YSc₃Ru₆Ni₂ (space group R3m, No. 160) / r²SCAN / density 8.240 g/cm³ / mean distance to the nearest neighbour 2.694 Å / lattice constant a 5.124 Å / lattice constant c 25.19 Å / mean distance from Sc to its 16 nearest neighbours 3.035 Å / mean distance from Y to its 16 nearest neighbours 3.060 Å
ordered MnAsSe₂.₅S₁.₅ (space group P1, No. 1) / r2SCAN+rVV10 / density 4.907 g/cm³ / mean distance to the nearest neighbour 2.406 Å / lattice constant a 6.197 Å / lattice constant b 7.024 Å / lattice constant c 7.078 Å / mean distance from Se to its 3 nearest neighbours 2.516 Å
Li₂NiCu₉ (space group P3̄m1, No. 164) / r²SCAN / density 7.844 g/cm³ / mean distance to the nearest neighbour 2.510 Å / lattice constant a 5.051 Å / lattice constant c 6.175 Å / mean distance from Li to its 12 nearest neighbours 2.529 Å / mean distance from Ni to its 12 nearest neighbours 2.515 Å
ordered Mg₀.₅Zn₀.₅SiAs₂ (space group Ama2, No. 40) / GGA-PBEsol / density 4.074 g/cm³ / mean distance to the nearest neighbour 2.376 Å / lattice constant a 7.994 Å / lattice constant b 8.079 Å / lattice constant c 11.25 Å / mean distance from Zn to its 4 nearest neighbours 2.480 Å
MoCoNiSi3 (space group Pm) / r²SCAN / density 6.120 g/cm³ / mean distance to the nearest neighbour 2.325 Å / lattice constant a 6.577 Å / lattice constant b 3.789 Å / lattice constant c 6.849 Å / β of the conventional cell 108.7 °
Cd₂SnSe₂S₂ (space group P1, No. 1) / HSE / density 4.838 g/cm³ / mean distance to the nearest neighbour 2.489 Å / lattice constant a 5.729 Å / lattice constant b 5.770 Å / lattice constant c 7.077 Å / mean distance from Se to its 3 nearest neighbours 2.626 Å
MAB phase Mo2AlB2 (space group Cmmm) / r²SCAN / density 7.217 g/cm³ / mean distance to the nearest neighbour 2.132 Å / mean distance from Mo to its 6 nearest neighbours 2.317 Å
PtCu₆ (space group R3̄, No. 148) / r²SCAN / density 11.31 g/cm³ / mean distance to the nearest neighbour 2.539 Å / lattice constant a 6.808 Å / lattice constant c 6.324 Å / mean distance from Cu to its 12 nearest neighbours 2.574 Å
Y3Cu3Al2In (space group Amm2) / r²SCAN / density 5.879 g/cm³ / mean distance to the nearest neighbour 2.728 Å / lattice constant a 3.891 Å / lattice constant b 12.44 Å / lattice constant c 7.305 Å / mean distance from In to its 12 nearest neighbours 3.058 Å
perovskite RbMnF3 (space group Pm-3m) / GGA-PBEsol (remark: not the ground state) / density 4.352 g/cm³ / mean distance to the nearest neighbour 2.287 Å / lattice constant a 4.223 Å / mean distance from Rb to its 12 nearest neighbours 2.986 Å [experimental value: density 4.298 g/cm³ (single crystal, 298 K, X-ray lattice constant), a = 4.25 Å]
MoAlCu₄ (space group C2, No. 5) / GGA-PBEsol / density 8.236 g/cm³ / mean distance to the nearest neighbour 2.573 Å / lattice constant a 7.793 Å / lattice constant b 4.463 Å / lattice constant c 5.042 Å / β of the conventional cell 119.9 °
Ta₄ReWMn₂ (space group Pmm2, No. 25) / r²SCAN / density 16.23 g/cm³ / mean distance to the nearest neighbour 2.660 Å / lattice constant a 3.129 Å / lattice constant b 4.444 Å / lattice constant c 8.856 Å / mean distance from W to its 14 nearest neighbours 2.924 Å